KBaYWO6 (space group F-43m) by DFT (PBEsol) => Hill-averaged shear modulus GH 79.50 GPa, E_VRH 201.9 GPa, C11 305.1 GPa, C12 66.70 GPa, C44 60.30 GPa
Cu2LaY (space group Fm-3m) by WC (remark: doubtful: it includes the strain energy of another functional's geometry) => enthalpy of formation -0.14 eV per atom
SrMgInAl2 (space group Imm2) by DFT (PBEsol) (remark: without LO-TO splitting) => maximum zone-center phonon frequency (no LO-TO splitting) 306 cm-1
ordered W0.625Mo0.375 (space group P-4m2) by DFT (PBEsol) => enthalpy of formation 0.10 eV per atom
Cl5Cs2FKPd (space group Cm) by DFT (r2SCAN) (remark: doubtful: the average over energy may be far from the value at the Fermi level itself, and can even change the other way) => density of states within about 0.2 eV of the Fermi energy 0.512 states/eV per atom
B4MoSi (space group Immm) by PET-OMat-S (machine-learned potential) (remark: without LO-TO splitting) => maximum zone-center phonon frequency (no LO-TO splitting) 945 cm-1
TaPO5 (space group P4/nmm), at 5 GPa by PET-OMAD-S (machine-learned potential) => cell volume per atom 11.5 A^3/atom; vs experiment: TaPO5 (P21/c) at ambient pressure: volume = 14.08 Å³/atom (diffraction)
Y2Pt2Ni (space group Immm) by DFT (r2SCAN) => crystallographic density Dx 10.54 g/cm³, mean nearest-neighbour (NN) spacing 2.691 Å, a 4.252 Å, b-axis length 5.588 Å, c-axis length 8.307 Å, mean Ni-site bond distance (CN = 4) 2.559 Å
Al2Pt3RhY2 (space group P3m1) by DFT (PBEsol) => electrical resistivity at 300 K 20.3 uOhm cm
CdCu2S2Se2Si (space group Fmm2) by PBEsol+D3 => elastic-constant Debye temperature TD 269.3 K
GeLaPRu2 (space group I4mm) by DFT (PBEsol) => C33 169.2 GPa, C44 86.66 GPa, directionally averaged bare plasma frequency 3.982 eV, in-plane Drude plasma frequency 3.110 eV, Drude plasma energy ħω_p along the c axis 5.313 eV, direction-averaged ρλ 15.70 10⁻¹⁶ Ω m²
SrGeBr (space group R-3m) by hybrid DFT (HSE06) => enthalpy of formation -1.38 eV per atom
ordered InP0.875As0.125 (space group F-43m) by AM05 => calculated minimum direct band gap 0.440 eV
ScLaAl2Si2 (space group P-3m1) by hybrid DFT (HSE06) => C33 104.6 GPa, C44 66.67 GPa, Poisson's ratio from the Hill-averaged bulk and shear moduli 0.218, longitudinal acoustic velocity (polycrystalline average) 6.419 km/s, polycrystalline shear wave velocity 3.853 km/s, elastic-constant Debye temperature TD 465.9 K
CsAlSeS (space group Ama2) by DFT (r2SCAN) => cell volume per atom 36.5 A^3/atom
AlNb4 (space group C2/m) by hybrid DFT (HSE06) => calculated energy band gap 0.00 eV